Simulation summary

The (11-20) surface of Al1 As1 Ga1 N1 (space group P3m1) (t_film = 5.3 Å) was studied in LDA, where its VBM depth below vacuum equals 5.3 eV. A two-dimensional (2D) nanosheet of S2 Sb2 Sn1 Te2 (space group R3m) (layer number N = 1) was studied in r2SCAN+rVV10 (remark: doubtful), where its VBM depth below vacuum equals 5.3 eV. Within PBE+D3(BJ), the (11-20) surface of Al2 As5 Ga1 In2 (space group R3m) (t_film = 6.2 Å) is found to have a VBM depth below vacuum of 5.1 eV. A two-dimensional (2D) nanosheet of S2 Si1 (space group P42/nmc) (2-layer) was studied in LDA, where its VBM depth below vacuum equals 5.7 eV. The (1 1 0) surface of chalcopyrite CdSiAs2 (t_film = 6.3 Å) was studied in r²SCAN, where its VBM depth below vacuum equals 5.3 eV. A two-dimensional (2D) nanosheet of ordered Sb2S1.5Te1.5 (space group Cm) (2-layer) was studied in HSE06@PBE (remark: doubtful), where its VBM depth below vacuum equals 5.8 eV. Within r2SCAN+rVV10, the (110) surface of rutile TiO2 (space group P42/mnm) (12.9 Å film) is found to have a VBM depth below vacuum of 7.7 eV. In the lab, it shows an ionisation energy of 7.67 eV (single crystal, (110) face, UPS work function plus XPS valence-band edge). Within revPBE+D3(BJ), the (1 0 0) surface of theta-Al2O3 (t_film = 17.2 Å) is found to have a VBM depth below vacuum of 6.9 eV. The (110) surface of Li2ClF (space group P4/mmm) (16.5 Å film) was studied in r²SCAN, where its VBM depth below vacuum equals 7.8 eV. The (10-10) surface of wurtzite ZnS (space group P63mc) (t_film = 9.8 Å) was studied in HSE06@PBE, where its VBM depth below vacuum equals 6.8 eV. Experimentally, ZnS (phase not stated) has an ionisation energy of 7.5 eV (photothreshold). The (11-20) surface of C2 Si1 Zr1 (space group P63mc) (t_film = 8.3 Å) was studied in GGA-PBE, where its VBM depth below vacuum equals 3.7 eV. The (11-20) surface of Hg1 K4 P2 (space group R-3m) (t_film = 8.4 Å) was studied in HSE06@PBE, where its VBM depth below vacuum equals 3.1 eV.